Simulation summary

formula; symmetry; system; method; result; experimental value
PtPd3Ge4; Pm; biaxially strained by -3% in the (001) plane; MS2; density of states within about 0.2 eV of the Fermi level 0.307 states/eV per atom; -
WMoSe2Te2; P-6m2; biaxially strained by -1.2% in the (0001) plane; DFT-LDA; volume 21.3 Å³ per atom; -
Ta2Rh; I4/mcm; -; PET-OMAD-S (machine-learned potential); lowest optical phonon at the zone centre (negative if imaginary) 83.23 cm⁻¹; -
rhombohedral Sb2Se3; R-3m; -; PBE+D3(BJ); bulk modulus 41 GPa; Sb2Se3 (Pnma): bulk modulus = 30 GPa (powder, pressure-volume equation of state)
SnS2; -; isolated sheet, ε_biax = +1.5% in plane; DFT (PBE); electron affinity 5.31 eV; -
NiGa2O4; R3m; +0.75% strain applied along the [0001] axis; DFT (PBE); "lattice constant a 5.930 Å; lattice constant c 14.68 Å; density 5.841 g/cm³; mean distance to the nearest neighbour 1.960 Å; shortest distance from Ni to its first shell of neighbours 1.951 Å; longest distance from Ni to its first shell of neighbours 2.103 Å"; -
LaAgO2; P63/mmc; at 5 GPa; DFT (PBE); static dielectric constant 11.2; -
Dy2Co3Si5; C2/c; -; DFT (PBE); "lattice constant a 10.75 Å; lattice constant b 11.41 Å; lattice constant c 5.497 Å; β of the conventional cell 118.7 °"; a = 10.725, b = 11.41, c = 5.474 Å (diffraction, on the paper's own axes)
PdNi3Sn4; Pm; +3% biaxial strain in the (100) plane; PBEsol+SOC; calculated band gap 0.00 eV; -
YInN2; P4/nmm; +0.75% biaxial strain in the (001) plane; MACE-MPA-0+D3(BJ) (machine-learned potential); "energy relative to the unstrained cell 1.414 meV/atom; mean in-plane stress, positive in tension 2.165 GPa"; -
VReSe4; P-6m2; -; PBE+D3(BJ); "density 8.061 g/cm³; mean distance to the nearest neighbour 2.495 Å; lattice constant a 3.295 Å; lattice constant c 12.12 Å; mean distance from the V site to its 6 nearest neighbours 2.472 Å"; -
CoNiCu; I4mm; -; EAM (force field); lowest optical phonon at the zone centre (negative if imaginary) 165.8 cm⁻¹; -